First-principles data

compound	space group	case	measured	functional	result
AgCd2GaSe4	No. 42	-	AgCd2GaSe4 (Pmn21): band gap = 1.7 eV (293 K, optical absorption edge)	HSEsol	calculated band gap 1.3 eV
AsCaFRh	No. 129	(100) face, 10.0 Å film	-	HISS	density of states N(E) averaged over approximately EF ± 0.2 eV 0.159 states/eV per atom
L10 iron platinum	-	-	volume = 13.70 Å³/atom (diffraction)	MACE-MPA-0 (machine-learned potential)	volume 14 Å³/atom
HfZr2Se3Te2S	Cm	-	-	DFT-LDA	density of states N(E) averaged over approximately EF ± 0.4 eV 0.222 states/eV per atom